Compound	Space group	Case	Theory	Remark	Result	experiment
RhAl3	P4/mmm	(110) surface, 10.1 Å film	DFT-PBEsol	-	density of states within about 0.2 eV of the Fermi level 0.583 states/eV per atom	-
(11$\bar{2}$0)-oriented NbSiC$_2$ surface	P6$_3$mc	8.0 Å film	DFT-PBEsol	-	density of states within about 0.2 eV of the Fermi level 0.403 states/eV per atom	-
ordered W$_{0.5}$Mo$_{0.5}$Te$_2$	Pmn2$_1$	free-standing 2D crystal, 1 layer	DFT-PBE	-	density of states within about 0.2 eV of the Fermi level 0.196 states/eV per atom	-
(100)-oriented WHfO$_4$ surface	Cmmm	13.5 Å film	DFT-PBEsol	-	density of states within about 0.2 eV of the Fermi level 0.363 states/eV per atom	-
PtNiSi2	Pmc21	(010) surface, 11.6 Å film	DFT (LDA)	-	density of states within about 0.2 eV of the Fermi level 0.479 states/eV per atom	-
hcp Y	P63/mmc	-	WC	-	density of states within about 0.2 eV of the Fermi level 1.947 states/eV per atom	-
ordered TiSi$_{0.5}$Ge$_{0.5}$	C2/m	-	DFT-PBEsol	-	density of states within about 0.2 eV of the Fermi level 0.513 states/eV per atom	-
VZrC$_2$	P4/mmm	-	DFT-PBEsol	-	density of states within about 0.2 eV of the Fermi level 0.470 states/eV per atom; mean Fermi velocity 4.070 10⁵ m/s	-
(11$\bar{2}$0)-oriented Mn$_2$SbBi surface	P$\bar{6}$m2	8.4 Å film	DFT-PBE	-	density of states within about 0.2 eV of the Fermi level 0.572 states/eV per atom; spin polarisation near the Fermi level -8.55 %; largest spin moment on one atom 3.662 μB	-
Mn$_3$Ge	Pm$\bar{3}$m	-	revPBE	-	density of states within about 0.2 eV of the Fermi level 1.065 states/eV per atom; mean Fermi velocity 1.964 10⁵ m/s; spin polarisation near the Fermi level 58.42 %; largest spin moment on one atom 1.704 μB	Mn3Ge (P63/mmc): ordered moment = 2.5 μB (for Mn, roughly, at 100 K, by neutron diffraction, on a powder)
CoZrP2	P4/nmm	(100) surface, 7.2 Å film	DFT-PBE	-	density of states within about 0.2 eV of the Fermi level 0.746 states/eV per atom	-
TiAlAs	Fdd2	(010) surface, 8.9 Å film	r2SCAN+rVV10	-	density of states within about 0.2 eV of the Fermi level 0.734 states/eV per atom	-
trigonal GeSb$_2$Te$_4$	-	-	DFT-PBE	doubtful	density of states within about 0.2 eV of the Fermi level 0.306 states/eV per atom	-
(001)-oriented rock salt BiY surface	Fm$\bar{3}$m	12.7 Å film	DFT-PBEsol	-	density of states within about 0.2 eV of the Fermi level 0.146 states/eV per atom	-
Ru2Co3Si5	P4/mmm	(110) surface, 6.1 Å film	DFT-PBEsol	doubtful	density of states within about 0.2 eV of the Fermi level 0.440 states/eV per atom	-
(100)-oriented Ni$_3$Nb surface	Pmmn	4.2 Å film	DFT-r2SCAN	-	density of states within about 0.2 eV of the Fermi level 0.873 states/eV per atom	-